Calculated properties

[r2SCAN+SOC] Zn12In [No. 12], In_Zn^× (site 3 of 3), 26-atom simulation cell: density of states N(E) averaged over approximately E_F ± 0.4 eV = 0.291 states/eV per atom
[LDA] Co2GaGe(110) surface [No. 225], d_slab = 8.1 Å: magnetic moment per atom = 0.0 Bohr magnetons per atom
[r²SCAN] La6Bi2AsTe3 [P-1], Pb substituting for Bi, 1 in 6: energy of substitution = 0.8 eV
[HSE12s] YVO3 [Pnma], (001) surface, 5.2 Å film: computed band gap = 3.2 eV; vs measured: bulk YVO3 (orthorhombic perovskite, G-type spin and C-type orbital order, Pnma): band gap 1.5 eV (single crystal, 10 K, reflectivity with Kramers-Kronig analysis)
[GW (G₀W₀@r2SCAN)] Rh2O3(II)-type Al2O3, Te_Al, 12.5% Te substitution: computed maximum bandgap in the neighbourhood of the Fermi energy = 1.613 eV, computed energy separation between the highest filled and lowest empty states = 1.491 eV; vs measured: undoped Al2O3 (sapphire, R-3c): band gap 9.0 eV (300 K)
[revTPSS] AgGaTe2 [No. 160], S_Te (next to 1 Ag and 3 Ga), substitution level 1/14 (remark: doubtful: it includes the strain energy of another functional's geometry): energy of substitution = 0.1 eV
[PBEsol] Mg4PdBi [C2/c], neutral Bi-on-Mg antisite (4-fold site), 24-atom cell: density of states N(E) averaged over approximately E_F ± 0.4 eV = 0.341 states/eV per atom
[r²SCAN] WRh3 [No. 194], Pd_W, substitution level 1/6: unit cell dimension a = 5.463 Å, c = 4.350 Å, average bond length at the dopant site (12 nearest neighbors) = 2.736 Å, relative variation of the volume per atom = 0.104 %
[r2SCAN+D3(BJ)] ordered ZrSnS3.5Se0.5 [No. 6], 2D sheet, 1-layer slab: electron affinity (EA) = 6.2 eV
[HSE06+D3(BJ)] beta-TcCl3, 2D sheet, 2-layer slab (remark: doubtful): computed band gap = 0.9 eV
[PBEsol] SnPb4HgSe6 [No. 5]: ΔH_f = -0.4 eV atom⁻¹
[r²SCAN] NbRu3Co2Al4 [P4mm], (110) surface, 8.5 Å film: density of states N(E) averaged over approximately E_F ± 0.2 eV = 0.640 states/eV per atom